Al3Ca2N19Zr14 (R3m, no. 160); r2SCAN; mass density: 6.16 g cm⁻³; ΔE vs. competing phases: 23 meV per atom; cohesive energy of the solid: 6.73 eV per atom; DOS at the Fermi level: 0.11 per eV per atom
tsumgallite (GaHO2); PBE0; calculated band gap Eg: 6.20 eV [experimental value: GaHO2 (Pnma): band gap 4.9 eV (nanostructure, UV-vis absorption)]
LiCuAl4 (P4/mmm), (001) surface; r2SCAN; γ_surf: 0.89 J/m2
AgCu2VSe4 (P-42m), (112) surface; r2SCAN (remark: may be polar); γ_surf: 0.55 J/m2